Calculated properties

| formula | symmetry | case | theory | remark | result | expt. |
|---|---|---|---|---|---|---|
| CaRh3InGe | P-6m2 | - | HSE06 | - | bulk modulus K 126 GPa | - |
| Y3PdAl5 | P-62m | - | PBEsol | - | lowest optical phonon frequency at Γ (imaginary shown as negative) 119.0 cm-1; phonon contribution to the basal-plane electrical resistivity at room temperature 24.20 μΩ-cm; c-axis ρe-ph at room temperature 25.15 μΩ-cm; λe-ph 0.194; electron mean free path at room temperature 10.98 nm | - |
| CdCuAgSiTe4 | I-4 | - | LDA | - | atomic volume 28.1 A^3/atom | - |
| W5Mo | P-3m1 | - | HSEsol+SOC | - | density of states within about 0.2 eV of the Fermi energy 0.308 states/eV per atom | - |
| InAg2Au3 | P-6m2 | - | AM05 | - | calculated Eg 0.00 eV | - |
| PbZn2BeTe4 | P-42m | - | PET-OMat-S (machine-learned potential) | - | lowest optical phonon frequency at Γ (imaginary shown as negative) 37.08 cm-1 | - |
| Sn2GaPtBa | Imm2 | - | optB88-vdW | - | atomic volume 27.1 A^3/atom | - |
| beta-beryllium oxide | - | +2% biaxial strain in the (110) plane | PET-OMat-S (machine-learned potential) | - | atomic volume 7.5 A^3/atom | unstrained BeO (P42/mnm): volume = 6.97 Å³/atom (diffraction) |
| HgMg3S4 | P-4m2 | - | HSE06@PBE | - | calculated lowest direct band-gap energy E_dir 2.855 eV | - |
| Zn5HgS5Se | P3m1 | - | PET-MAD-S 1.6 (machine-learned potential) | - | Voigt–Reuss–Hill shear modulus 28.14 GPa; E_VRH 74.22 GPa; C11 105.7 GPa; C12 51.43 GPa; C13 42.26 GPa; C33 132.0 GPa | - |
| Zn2AgHf | Immm | - | PET-OMat-S (machine-learned potential) | - | atomic volume 16.8 A^3/atom | - |
| Li6S2Se | I4/mmm | - | LDA+SOC | - | calculated lowest direct band-gap energy E_dir 3.179 eV | - |
| Li5PS | P4/mmm | - | HSE06 | - | length of lattice vector a 4.045 angstrom; unit-cell parameter c 5.961 angstrom; mass per unit volume 1.664 g cm⁻³; avg. NN distance rNN 2.484 angstrom | - |
| Cu4CdSrO6 | Pmm2 | - | PBEsol | - | atomic volume 12.4 A^3/atom | - |
| LaMg | P4/nmm | - | revTPSS | - | atomic volume 29.6 A^3/atom | LaMg (Pm-3m): volume = 31.17 Å³/atom (diffraction) |
| ZnCd2Se2Te | Imm2 | - | MACE-MPA-0 (machine-learned potential) | - | atomic volume 30.0 A^3/atom | - |
| Ga5N2As3 | Imm2 | - | r2SCAN | - | atomic volume 17.5 A^3/atom | - |
| La3YPSbBi2 | Pm | - | optB88-vdW | doubtful: it includes the strain energy of another functional's geometry | enthalpy of mixing ΔH_mix from the P2/m end members La4PSbBi2 and Y4PSbBi2 4.334 meV atom⁻¹ | - |
| Cu2Rh | P-3m1 | - | r2SCAN | - | product of resistivity and electron mean free path in the ab plane 6.655 10⁻¹⁶ Ω m²; ρλ along the c-axis 7.977 10⁻¹⁶ Ω m² | - |
| Sn2GeSSe5 | P3m1 | - | PET-MAD-S 1.6+D3(BJ) (machine-learned potential) | without LO-TO splitting | highest-frequency Γ mode without LO–TO splitting 327 cm-1 | - |
| GeSi3C3Sn | R3m | - | r²SCAN+SOC | - | formation energy from the elements 0.35 eV atom⁻¹ | - |
| B-type scandia | C2/m | +0.75% uniaxial strain along [001] | HSE06 | - | calculated Eg 5.22 eV | unstrained Sc2O3 (cubic, Ia-3): band gap = 6.0 eV |
| Mo2H | C2/m | - | r²SCAN+SOC | - | calculated Eg 0.00 eV | - |
| Ag3AlGa2O6 | C2/m | - | r2SCAN | - | shortest O nearest-neighbour distance 1.923 angstrom; maximum first-shell O–neighbour separation r_max 2.105 angstrom | - |
| AuCaB | P-6m2 | - | LDA | doubtful | mean Fermi speed 5.595 10⁵ m/s | - |
| RhZnF6 | R-3 | +2.4% biaxial strain in the (0001) plane | HSE06 | - | maximum local spin moment 0.797 μB | - |
| SnHf3CGe3 | P3m1 | on the lattice of SnPb3CGe3 | PBEsol | - | density of states within about 0.2 eV of the Fermi energy 0.286 states/eV per atom | - |
| GaFe | P6/mmm | - | r²SCAN+rVV10 | - | atomic volume 14.7 A^3/atom | GaFe (R-3m): volume = 13.33 Å³/atom (diffraction) |
| SnAlMn | I4mm | - | WC | doubtful: it includes the strain energy of another functional's geometry | formation energy from the elements 0.01 eV atom⁻¹ | - |
| SnSiSe4 | I-4 | - | PET-OMat-S (machine-learned potential) | - | formation energy from the elements -0.38 eV atom⁻¹ | - |
| AgCuAl2O4 | P-6m2 | -1.2% biaxial strain in the (0001) plane | LDA+U | - | static k value 9.7 | - |
| TiNbMo4 | F-43m | - | LDA | - | atomic volume 16.2 A^3/atom | - |